{"formula": "ordered Ge0.5Si0.5O2", "sg": "C2, no. 5", "case": "under an applied pressure of 4 GPa", "xc": "vdW-DF-cx", "theoretical VBM–CBM gap [eV]": 4.09}
{"formula": "Sb2AlFeO6", "sg": "Pmm2, no. 25", "case": "lattice fixed to that of Sb2RuFeO6", "xc": "GGA-PBE", "theoretical VBM–CBM gap [eV]": 0.69}
{"formula": "Pb2SbNbO6", "sg": "Amm2, no. 38", "xc": "GGA-PBE", "theoretical VBM–CBM gap [eV]": 1.68}
{"formula": "TaWMo2S8", "sg": "Pmm2, no. 25", "case": "[100] axis strained uniaxially by +2.4%", "xc": "GFN1-xTB (tight binding)", "theoretical VBM–CBM gap [eV]": 0.00}
{"formula": "TiSiO4", "sg": "P2, no. 3", "case": "biaxially strained by -3% in the (100) plane", "xc": "B3LYP", "theoretical VBM–CBM gap [eV]": 6.03}
{"formula": "Ba2TiSnO6", "sg": "P4/mmm, no. 123", "case": "biaxially strained by +2.4% in the (001) plane", "xc": "optB88-vdW", "theoretical VBM–CBM gap [eV]": 1.92}
{"formula": "InSc3Al2N6", "sg": "P3m1, no. 156", "xc": "SCAN", "theoretical VBM–CBM gap [eV]": 2.04}
{"formula": "SrCu2As2", "sg": "I4/mmm, no. 139", "case": "lattice fixed to that of SrPd2As2", "xc": "r²SCAN", "theoretical VBM–CBM gap [eV]": 0.00, "experiment": "unstrained SrCu2As2 (I4/mmm): band gap = 0 eV (metallic, no gap)"}